C20H20S2 (P-1): theory against experiment

### Volume
| source | value | notes |
|---|---|---|
| PET-MAD-S 1.6+D3(BJ) (machine-learned potential) | 9.468 Å³/atom | calculated |
| r2SCAN+rVV10 | 9.35 Å³/atom | calculated |
| r2SCAN+D3(BJ) | 9.401 Å³/atom | calculated |
| rVV10 | 9.341 Å³/atom | calculated |
| HSE06+D3(BJ) | 9.506 Å³/atom | calculated |
| HSE06+D3 | 9.632 Å³/atom | calculated |
| experiment | 10.03 Å³/atom | 300 K, diffraction |